{"compound": "Al3P2As", "space_group": "Imm2", "method": "PBE+D4", "Voigt–Reuss–Hill shear modulus [GPa]": 46.21, "aggregate Young's modulus Y (VRH) [GPa]": 116.9, "Hill-averaged Poisson ratio": 0.265, "hardness (Vickers, empirical estimate) [GPa]": 6.978, "longitudinal sound speed in the polycrystalline material [km s⁻¹]": 7.115}
{"compound": "ordered ZnSe0.5Te0.5", "space_group": "P-4m2", "method": "PBE", "elastic modulus C33 [GPa]": 71.18, "elastic modulus C44 [GPa]": 32.25, "Hill-averaged Poisson ratio": 0.294, "longitudinal sound speed in the polycrystalline material [km s⁻¹]": 3.976, "isotropic aggregate VS [km s⁻¹]": 2.148, "ΘD (elastic) [K]": 239.6}
{"compound": "ScInSi2O7", "space_group": "C2", "method": "PBE", "electron band mass [m_0]": 0.54}
{"compound": "Ru2Co2Ni", "space_group": "R3m", "method": "LDA (VWN)", "net spin moment [μB per atom]": 0.7}
{"compound": "cesium manganese cobalt oxide Cs2MnCo2O4", "space_group": "Cc", "method": "PBE+U", "highest spin moment of any atom [μB]": 4.520}
{"compound": "Na3OCl", "space_group": "Pm-3m", "method": "GW (G0W0@PBE)", "computed bandgap [eV]": 4.4}
{"compound": "intermetallic MnFePtNi", "space_group": "Pmmm", "system": "+1% (100) biaxial strain", "method": "revPBE", "remark": "not the ground state", "net spin moment [μB per atom]": 1.6}
{"compound": "TaNbBi2", "space_group": "Pc", "method": "WC", "remark": "doubtful: it includes the strain energy of another functional's geometry", "heat of formation [eV per atom]": 0.5}
{"compound": "magnesium rhodium phosphide MgRh6P4", "space_group": "P-6m2", "system": "+1% (0001) biaxial strain", "method": "PBEsol", "volume [Å^3/atom]": 14, "experiment": "unstrained MgRh6P4 (P-6m2): volume = 13.69 Å³/atom (diffraction)"}
{"compound": "layered hexagonal aluminum nitride", "method": "PBE+D3(BJ)-ATM", "volume [Å^3/atom]": 10, "experiment": "AlN (P63mc): volume = 10.43 Å³/atom (diffraction)"}
{"compound": "ordered W0.8Mo0.2N", "space_group": "Cm", "system": "at 12 GPa", "method": "revPBE", "N(E) within ~0.2 eV of EF [states/eV per atom]": 0.523}
{"compound": "intermetallic Mo2RhPt", "space_group": "P3m1", "method": "MACE-MPA-0 (machine-learned potential)", "lowest zone-center optical phonon frequency (negative if imaginary) [1/cm]": -47.82}
{"compound": "ordered GaTe0.5S0.5", "space_group": "P4/mmm", "method": "MACE-MPA-0 (machine-learned potential)", "volume [Å^3/atom]": 22}
{"compound": "ordered Cd0.75Zn0.25Se", "space_group": "P3m1", "method": "PBEsol", "reciprocal of the direction-averaged inverse hole effective mass [m_0]": 0.145}
{"compound": "cesium calcium chloride Cs3Ca2Cl7", "space_group": "I4/mmm", "method": "PBEsol", "crystallographic density Dx [g/cm^3]": 3.061, "average nearest-neighbor distance [angstrom]": 2.884, "unit-cell edge length a [angstrom]": 5.345, "cell parameter along the c axis [angstrom]": 27.62, "mean radius of the first coordination shell around the cesium site [angstrom]": 3.702}
{"compound": "Cd2CuO3", "space_group": "Immm", "method": "PBEsol", "crystallographic density Dx [g/cm^3]": 7.747, "average nearest-neighbor distance [angstrom]": 2.033, "unit-cell edge length a [angstrom]": 3.160, "cell parameter along the b axis [angstrom]": 3.761, "cell parameter along the c axis [angstrom]": 12.13, "⟨dNN⟩ (Cd site, 7-fold coordination) [angstrom]": 2.425}
{"compound": "niobium vanadium oxide NbVO5", "space_group": "Cm", "system": "-3.6% (001) biaxial strain", "method": "PBEsol", "volume [Å^3/atom]": 13}
{"compound": "intermetallic LiCo2Tl", "space_group": "P63/mmc", "method": "PBE", "N(E) within ~0.2 eV of EF [states/eV per atom]": 1.044, "spin polarization ratio near the Fermi energy [%]": -60.04, "highest spin moment of any atom [μB]": 1.422}
{"compound": "PbSiBi2", "space_group": "R3m", "method": "SCAN", "N(E) within ~0.2 eV of EF [states/eV per atom]": 0.449}
{"compound": "Sc2O3", "space_group": "R-3c", "system": "-1% uniaxial strain along [1-100]", "method": "rev-vdW-DF2", "energy relative to the unstrained structure [meV/atom]": 0.848, "uniaxial tensile stress (negative in compression) [GPa]": -2.308}
{"compound": "β-silicon nitride", "system": "relaxed from P63/m", "method": "PBE", "volume [Å^3/atom]": 11, "experiment": "volume = 10.42 Å³/atom (diffraction)"}
{"compound": "lithium yttrium tantalum oxide Li4YTaO6", "space_group": "C2", "system": "uniaxial strain ε = +1.6% along [100]", "method": "PBEsol", "electron band mass [m_0]": 0.83}
{"compound": "cobalt(II) chloride", "system": "two-dimensional structure, uniaxially strained by +0.75% along a shortest lattice vector", "method": "PBE", "net spin moment [μB per atom]": 1.0}
{"compound": "lanthanum bismuth iron oxide LaBiFe2O6", "space_group": "R3", "method": "mBJ", "net spin moment [μB per atom]": 0.0}
{"compound": "indium gallium aluminum nitride InGaAlN3", "space_group": "P3m1", "method": "PBE0", "computed minimum direct band gap [eV]": 2.638}
{"compound": "ilmenite cadmium metastannate", "space_group": "R-3", "system": "uniaxial strain ε = +1.5% along [0001]", "method": "LDA", "electron band mass [m_0]": 0.18}
{"compound": "barium osmium aluminum selenide Ba2OsAlSe6", "space_group": "Fm-3m", "method": "r²SCAN", "Hill-averaged Poisson ratio": 0.340, "longitudinal sound speed in the polycrystalline material [km s⁻¹]": 3.930, "isotropic aggregate VS [km s⁻¹]": 1.935, "ΘD (elastic) [K]": 220.7}
{"compound": "2H-AuAlO2", "method": "PBE", "heat of formation [eV per atom]": -1.9}
{"compound": "MoReS3Se", "space_group": "P-6m2", "system": "+2% (0001) biaxial strain", "method": "WC", "N(E) within ~0.4 eV of EF [states/eV per atom]": 0.464}
{"compound": "zinc aluminum zirconium nitride ZnAl2ZrN4", "space_group": "Pm", "method": "PET-OMat-S (machine-learned potential)", "bulk modulus B0 [GPa]": 158}
{"compound": "wurtzite indium(III) antimonide", "method": "r2SCANh", "computed bandgap [eV]": 0.2, "experiment": "InSb (sphalerite, F-43m): band gap = 0.17 eV (300 K, direct)"}
{"compound": "B2AlP2Sb", "space_group": "P3m1", "method": "PBE", "electron band mass [m_0]": 0.37}